{"formula": "HfCoAl5", "sg": "P4/mmm, #123", "case": "Hf_Al^{0} (12-fold site), 28-atom simulation cell", "xc": "rSCAN", "density of states within about 0.4 eV of the Fermi level [states/eV per atom]": 0.380}
{"formula": "MnCr2WO8", "sg": "Cmmm, #65", "case": "Va_O^{0} (next to 1 Cr, 1 Mn and 1 W), 24-atom simulation cell", "xc": "HSE06", "remark": "not the ground state", "density of states within about 0.4 eV of the Fermi level [states/eV per atom]": 0.000, "net spin moment of the cell [μB]": 18, "largest spin moment on one atom [μB]": 3.435}
{"formula": "TiPt5P", "sg": "P4/mmm, #123", "case": "Te_P, substituted fraction x = 1/4", "xc": "HSE06", "substitution energy [eV]": 2.62}
{"formula": "β-MgMoO4", "sg": "C2/m, #12", "case": "Ag_Mg (site 1 of 2), substituted fraction x = 1/4", "xc": "PBEsol", "substitution energy [eV]": 6.56}
{"formula": "MgCdO2", "sg": "Pmmn", "case": "neutral O vacancy (next to 4 Cd and 2 Mg), 32-atom cell, from the pure elements", "xc": "r2SCAN+D3(BJ)", "remark": "doubtful: it includes the strain energy of another functional's geometry", "defect formation energy [eV]": 4.07}
{"formula": "Y4ZnSe3", "sg": "I4/mmm, #139", "case": "Va_Se^{0} (site 1 of 2), 32-atom simulation cell", "xc": "r²SCAN", "density of states within about 0.4 eV of the Fermi level [states/eV per atom]": 0.499}
{"formula": "RuIrCo3", "sg": "Imm2", "case": "(010) surface, 3.5 Å film", "xc": "PBEsol", "density of states within about 0.2 eV of the Fermi level [states/eV per atom]": 1.726, "spin polarisation near the Fermi level [%]": -32.28, "largest spin moment on one atom [μB]": 1.525}
{"formula": "ScPd5Zn4", "sg": "P4/mmm, #123", "case": "(110) face, 6.7 Å thick layer", "xc": "AM05", "work function [eV]": 4.14}
{"formula": "VFeIrRh", "sg": "I-4m2, #119", "xc": "PBEsol+DMFT", "largest lasting moment of a d shell in the paramagnet [μB]": 1.560, "largest instantaneous moment of a d shell [μB]": 2.272}
{"formula": "pyrite-type PdN2", "sg": "Pa-3", "case": "V substituting for Pd, 1 in 16", "xc": "PBEsol", "remark": "doubtful: the moment doesn't fit the electron count, so bands are partly filled on this k-mesh", "net spin moment of the cell [μB]": 1.829, "largest spin moment on one atom [μB]": 1.482}
{"formula": "Ga2AlN3", "sg": "C2221, #20", "xc": "GW (G0W0 from r2SCAN)", "theoretical widest gap near the Fermi level [eV]": 3.879, "theoretical gap between filled and empty levels [eV]": 3.879, "expt.": "Ga2AlN3 (alloy, P63mc): band gap 4.09 eV (film, photoluminescence peak)"}
{"formula": "Sc3PTe", "sg": "P21/m, #11", "case": "(010) face, 3.9 Å thick layer", "xc": "r2SCAN+SOC", "density of states within about 0.2 eV of the Fermi level [states/eV per atom]": 0.897}
{"formula": "Ta2Si", "sg": "I4/mcm, #140", "xc": "optB88-vdW", "density of states within about 0.4 eV of the Fermi level [states/eV per atom]": 0.602}
{"formula": "LaCoGe3", "sg": "I4mm, #107", "case": "(100) face, 8.6 Å thick layer", "xc": "MACE-MPA-0 (machine-learned potential)", "surface energy [J/m²]": 1.01}
{"formula": "CsMo3Te3", "sg": "P63/m, #176", "case": "(10-10) face, 8.7 Å thick layer", "xc": "r²SCAN", "surface energy [J/m²]": 0.15}
{"formula": "hexagonal GaTe", "case": "Pd_Ga, substituted fraction x = 1/16", "xc": "MACE-MPA-0 (machine-learned potential)", "remark": "doubtful: it includes the strain energy of another functional's geometry", "substitution energy [eV]": 0.58}
{"formula": "Cu2In2Sb", "sg": "C2/m, #12", "case": "Ni_Cu, substituted fraction x = 1/12", "xc": "r²SCAN", "substitution energy [eV]": -0.23}
{"formula": "Pb2Sn2TeSe3", "sg": "Cm", "xc": "rev-vdW-DF2", "remark": "doubtful", "mean electron mass [electron masses]": 0.19}
{"formula": "NbSe2", "sg": "P63/mmc, #194", "case": "Ge_Se (site 2 of 2), substituted fraction x = 1/32", "xc": "optB88-vdW", "remark": "doubtful: it includes the strain energy of another functional's geometry", "substitution energy [eV]": 2.53}
{"formula": "Ni3P", "sg": "Cmcm, #63", "case": "(001) face, 13.1 Å thick layer", "xc": "HSE06", "remark": "doubtful: it includes the strain energy of another functional's geometry", "surface energy [J/m²]": 2.01}
{"formula": "Na2CdSTe", "sg": "P3m1, #156", "case": "(11-20) face, 11.4 Å thick layer", "xc": "N12-SX", "electron affinity [eV]": 2.49}
{"formula": "Sr3Sc4O9", "sg": "R3", "case": "La substituting for Sc (site 2 of 4), 1 in 8", "xc": "r2SCAN+rVV10", "remark": "doubtful: it includes the strain energy of another functional's geometry", "substitution energy [eV]": 1.10}
{"formula": "V7Fe6", "sg": "R-3m, #166", "xc": "PBEsol", "volume [Å³ per atom]": 11.7}
{"formula": "La4SbN2", "sg": "Cmcm, #63", "case": "Pr_La (4-fold site), 12.5% Pr doping", "xc": "mTASK", "remark": "doubtful: the cells may be in different spin or electronic states, so their differences needn't come from the stated change", "density of states within about 0.4 eV of the Fermi level [states/eV per atom]": 0.377, "spin polarisation near the Fermi level [%]": 91.33, "net spin moment of the cell [μB]": 7.941}
{"formula": "WMo2Ge6", "sg": "Fmmm", "xc": "MS1", "remark": "doubtful: it includes the strain energy of another functional's geometry", "energy of formation [eV per atom]": -0.16}
{"formula": "ZrAgAl", "sg": "Cmcm, #63", "case": "(010) face, 8.0 Å thick layer", "xc": "r2SCAN+SOC", "density of states within about 0.2 eV of the Fermi level [states/eV per atom]": 0.534}
{"formula": "HfTi2Se", "case": "(110)-oriented film, thickness t ≈ 10 Å (ordered-cell indices), Mn substitution at the outermost Ti sites", "xc": "r²SCAN", "remark": "doubtful", "density of states within about 0.2 eV of the Fermi level [states/eV per atom]": 0.552, "spin polarisation near the Fermi level [%]": 4.85, "largest spin moment on one atom [μB]": 4.011}
{"formula": "cubic Nb3Sn", "case": "Pd_Nb, substituted fraction x = 1/24", "xc": "r²SCAN", "lattice constant a [Å]": 5.292, "mean distance from the doped site to its 14 nearest neighbours [Å]": 3.095, "change in volume per atom [%]": -0.680}
{"formula": "Mg4La2PtCu", "sg": "Amm2, #38", "xc": "HSE06", "density of states within about 0.4 eV of the Fermi level [states/eV per atom]": 0.474}
{"formula": "Sc2Pt2Se7", "sg": "Fd-3m, #227", "xc": "PET-OMat-S (machine-learned potential)", "shear modulus (Hill average) [GPa]": 33.67, "Young's modulus (Hill average) [GPa]": 89.36, "elastic constant C11 [GPa]": 134.9, "elastic constant C12 [GPa]": 61.70, "elastic constant C44 [GPa]": 31.83, "highest zone-centre vibration of the computed cell [cm⁻¹]": 250.7}
{"formula": "Ag2CuSnTe4", "sg": "I-42m, #121", "xc": "PBEsol", "bulk modulus [GPa]": 51}
{"formula": "KGeF3", "case": "(100)-oriented film, thickness t ≈ 14 Å (ordered-cell indices), Cs substitution at the outermost K sites", "xc": "PBEsol", "mean distance to the nearest neighbour [Å]": 2.036, "height between the outermost atoms [Å]": 12.30, "distance from a replaced site to the nearest atom of the rest of the film [Å]": 2.903}